PBEsol gives ilmenite MgTiO3 a density of 3.912 g cm⁻³, a mean nearest-neighbor separation of 1.901 Å, a unit cell dimension a of 5.050 Å, a length of lattice vector c of 13.85 Å and a ⟨d_NN⟩ (Mg site, 6-fold coordination) of 2.098 Å. In the lab, MgTiO3 (R-3) shows a density of 3.85 g/cm³ and a = 5.057, c = 13.903 Å (diffraction).
LDA predicts that Ru3Co2Ga5 (space group R-3m) (remark: doubtful) has a density of states within about 0.2 eV of the Fermi energy of 0.582 states/eV per atom.
r2SCAN gives hawleyite (CdS) a volume per atom of 25.5 Å³/atom. As measured, CdS (F-43m) has a volume of 24.81 Å³/atom (diffraction).
MACE-MPA-0+D3(BJ) (machine-learned potential) predicts that SrSc2HfO6 (space group Imm2) (+1.5% biaxial strain in the (001) plane, other dimensions held) has a strain energy of 4.823 meV/atom and a mean in-plane stress σ_∥ (positive = tensile) of 3.889 GPa.
PET-OMat-S (machine-learned potential) predicts that PtNiCu6 (space group P4/mmm) has a Voigt–Reuss–Hill shear modulus of 57.41 GPa, a Hill-averaged Young's modulus of 154.2 GPa, a C11 of 206.9 GPa, a C12 of 138.5 GPa, a C13 of 146.1 GPa and a C33 of 197.6 GPa.
PBE predicts that InYAl2N4 (space group Pm) has an electron effective mass m* of 0.21 m_0.
HSE06@PBE gives ordered Ge0.5Si2.5N4 (space group Pm) (+3% biaxial strain in the (001) plane) a computed E_g (direct) of 5.356 eV.
PBE predicts that an ultrathin sheet of MoTe2 has an ionization energy of 4.89 eV.
SevenNet-l3i5 (machine-learned potential) gives Tl3CeF6 (space group Fm-3m) (at 2 GPa) a volume per atom of 22.5 Å³/atom.
PBE gives Au2SbBi (space group P4/mmm) a volume per atom of 24.3 Å³/atom.
HSE06 gives an ultrathin sheet of WSeTe (+3% biaxial strain in its plane) (remark: doubtful) a conduction band minimum below the vacuum level of 3.63 eV.
GW (G₀W₀@PBEsol) gives CuAu-type In0.5Ga0.5P a computed E_g (direct) of 1.676 eV. When In0.5Ga0.5P (alloy, F-43m) is measured, the band gap is 1.98 eV.
PBEsol gives CuIn (space group Imma) (on the lattice of AuIn) a mean nearest-neighbor separation of 2.719 Å and a ⟨d_NN⟩ (Cu site, 10-fold coordination) of 2.917 Å.
PBE predicts that Ca2Cu6P5 (space group I4/mmm) (+2% biaxial strain in the (001) plane) has a unit cell dimension a of 4.093 Å, a length of lattice vector c of 24.26 Å, a density of 5.036 g cm⁻³, a mean nearest-neighbor separation of 2.462 Å, a minimum first-shell distance around Ca of 3.079 Å and a largest Ca–ligand distance in the first coordination shell of 3.198 Å. When unstrained Ca2Cu6P5 (I4/mmm) is measured, a = 4.015, c = 24.657 Å.
r2SCAN gives Cu2MgSiO4 (space group P-3m1) (remark: doubtful: it includes the strain energy of another functional's geometry) an E_form of -1.43 eV per atom.
PET-OMAD-S+D3(BJ) (machine-learned potential) gives an ultrathin sheet of ordered Ge0.5Sn0.5I2 (-1.5% biaxial strain in its plane) a strain energy of 1.954 meV/atom and an average in-plane stress (tensile positive) of -0.415 N/m.
LDA predicts that hexagonal Ag2O (on the lattice of Ag2F) has a density of states within about 0.2 eV of the Fermi energy of 0.843 states/eV per atom and an average Fermi velocity of 2.496 10⁵ m/s.
PBE gives Co4NiSi10 (space group C2/m) (+1.6% uniaxial strain along [001]) a density of states within about 0.4 eV of the Fermi energy of 0.292 states/eV per atom, a strain energy of 1.365 meV/atom and an applied uniaxial stress (σ > 0 for tension) of 2.113 GPa.
LAK predicts that Mo4Re (space group C2/m) (+0.5% biaxial strain in the (001) plane) has a density of states within about 0.2 eV of the Fermi energy of 0.712 states/eV per atom.
PBEsol predicts that an ultrathin sheet of ordered WSe1.5S0.5 (+2.4% biaxial strain in its plane) has an electron effective mass m* of 0.30 m_0.
rVV10 gives Ge5Sn7 (space group Pmm2) (remark: doubtful: it includes the strain energy of another functional's geometry) an E_form of 0.07 eV per atom.
r2SCAN gives AuSn2 (space group Fm-3m) (remark: doubtful) an average Fermi velocity of 9.889 10⁵ m/s.
PBE+U predicts that BaMnSb2 (space group I4/mmm) (at 4 GPa) has a net magnetization of 0.00 μ_B/atom.
PBE gives MgZnSiSe4 (space group C2/m) a ⟨d_NN⟩ (Si site, 6-fold coordination) of 2.595 Å.